Simulation summary

Task: estimate the HSE06+D3 result for β-GaSe (P63/mmc) (-0.75% uniaxial strain along [1-100]).
Answer: lowest zone-center optical phonon frequency (negative if imaginary) 11.14 cm-1

Task: estimate the RPA@r²SCAN result for CaSn2Bi (P4/mmm).
Answer: ΔHf -0.34 eV/atom

Task: estimate the DD-RSH-CAM result for NaKTe (P-62m).
Answer: calculated band gap Eg 2.37 eV

Q: What does DFT-HSE06 give for VTi2SiC4 (P3m1) (-1.5% uniaxial strain along [11-20], other dimensions held)?
A: The calculated band gap Eg is 0.00 eV.

Task: estimate the PET-OMat-S (machine-learned potential) result for ZrFeIrIn (F-43m) (on the lattice of TiFeIrIn) (remark: without LO-TO splitting).
Answer: highest optical phonon frequency at Γ 233 cm-1

As measured, NbTe2 (C2/m) has a volume of 26.20 Å³/atom (diffraction).
Task: estimate the SCAN+rVV10 result for monoclinic niobium ditelluride.
Answer: mean atomic volume 26.1 Å3/atom

Q: What does TM give for AlBN2 (R3m) (at 1.5 GPa)?
A: The mean atomic volume is 8.1 Å3/atom.

Q: What does DFT-PBEsol give for LaAuSi (P63/mmc)?
A: The ΔHf is -0.88 eV/atom.

Task: estimate the DFT-r2SCAN result for BaCa2I6 (R-3m).
Answer: calculated band gap Eg 3.40 eV

Task: estimate the HSE03 result for RbKTl2Au4Te4 (C2/m).
Answer: calculated band gap Eg 0.00 eV

Q: What does DFT (LDA) give for In4NPAs2 (P-42m)?
A: The mean density of states in a window of roughly ±0.2 eV centred on EF is 0.102 states/eV per atom, the polycrystalline shear modulus in the Voigt-Reuss-Hill approximation is 28.97 GPa, the VRH Young's modulus is 77.02 GPa, the stiffness matrix element C11 is 102.3 GPa, the stiffness matrix element C12 is 61.93 GPa and the stiffness matrix element C13 is 61.62 GPa.

Q: What does MACE-MPA-0 (machine-learned potential) give for Cs2ThBr2Cl3I (Fmm2)?
A: The ΔHf is -2.09 eV/atom.